compound & symmetry & case & theory & remark & E$_{vac}$ − E$_F$ [eV] & expt. \\
\hline
orthorhombic platinum silicide & - & (010) surface, 3.6 Å film & PBE & - & 4.97 & PtSi (Pnma): work function = 5.4 eV (approximate mid-value of reported values) \\
AuCoAs$_2$ & P-3m1, No. 164 & (10-10) surface, 6.7 Å film & PBE & - & 4.78 & - \\
PtPdGe$_2$ & Pmc2$_1$, No. 26 & (010) surface, 6.3 Å film & PBE & - & 4.85 & - \\
NiAs-type nickel(II) telluride & P6$_3$/mmc, No. 194 & (11-20) surface, 6.0 Å film & PBE & - & 4.53 & - \\
rock-salt titanium carbide & Fm-3m, No. 225 & (001) surface, 12.9 Å film & r2SCAN+rVV10 & - & 4.63 & work function = 3.8 eV ((001) face, experiment quoted from Oshima et al.) \\
HfSnSe$_2$Te$_2$ & Pm, No. 6 & ultrathin sheet, 2 layers & optB88-vdW & doubtful & 5.31 & - \\
Ni2Ge & P63/mmc & (10-10) surface, 13.8 Å film & PBEsol & - & 4.79 & - \\
HfSeTe & - & sheet & RPBE & doubtful & 4.73 & - \\
Ni$_3$Al$_4$ & C2/m, No. 12 & (001) surface, 13.6 Å film & PBEsol & - & 4.46 & - \\
Li$_3$Ag & P6$_3$/mmc, No. 194 & (0001) surface, 11.6 Å film & WC & - & 3.03 & - \\
ordered Zr$_{0.5}$Hf$_{0.5}$Si & P2$_1$/m, No. 11 & (010) surface, 7.5 Å film & r2SCAN & - & 3.54 & - \\
ThCr2Si2-type BaRh$_2$As$_2$ & - & (101) surface, 3.8 Å film & rev-vdW-DF2 & - & 4.29 & - \\